Computed values

We ran DFT-HSE06 on pyrochlore Lu₂Sn₂O₇ and found that its computed band gap is 4.46 eV.

We ran DFT-r2SCAN on Li₂Pd₂Ge [R3̄m] and found that its computed band gap is 0.00 eV.

We ran DFT-HSE06 on monoclinic Gd₂MoO₆ and found that its computed band gap is 3.46 eV. When it is measured, the band gap is 3.28 eV (powder, absorption edge from reflection spectrum).

When Sr2SiS4 [P21/m] is calculated with DD-r²SCANH with spin-orbit coupling, the computed band gap is 4.77 eV. In the lab, it shows an optical gap of 4.35 eV (roughly, the onset of absorption, at an unstated temperature, by diffuse reflectance, on a powder).

When ScZr₃ [Pm3̄m] is calculated with r²SCAN+rVV10, the computed band gap is 0.00 eV.

We ran DFT-HSE06 on Ba₃Nb₂O₈ [R3̄] and found that its computed band gap is 6.17 eV.

When CdIn₃AsTe₄ [P1] is calculated with DD-r²SCANH with spin-orbit coupling, the computed band gap is 1.26 eV.

When BaMgSi [Pnma] is calculated with DFT-HSE06, the computed band gap is 0.41 eV.

We ran HSEsol on Rb₂AgTaS₄ [Fddd] and found that its computed band gap is 3.47 eV.

We ran DFT-r2SCAN on Na₃V₄O₁₂ [P1] and found that its computed band gap is 0.00 eV.

When Cs₃GeTe₃ [C2/c] is calculated with an optimally tuned hybrid with spin-orbit coupling, the computed band gap is 2.44 eV.

We ran r²SCAN+rVV10 on Tl₂BeGeTe₄ [I4̄2m] and found that its computed band gap is 0.62 eV.

We ran DFT-HSE06 on CsCuO₂ [Cmcm] and found that its computed band gap is 3.07 eV.

We ran DFT-HSE06 on In2Se5 [C2/m] and found that its computed band gap is 1.53 eV.

We ran r²SCANh on GaAl₂Sb₃ [Cc] and found that its computed band gap is 1.70 eV.

We ran DFT-r2SCAN on La2Cu5Ge3 [Ibam] and found that its computed band gap is 0.00 eV.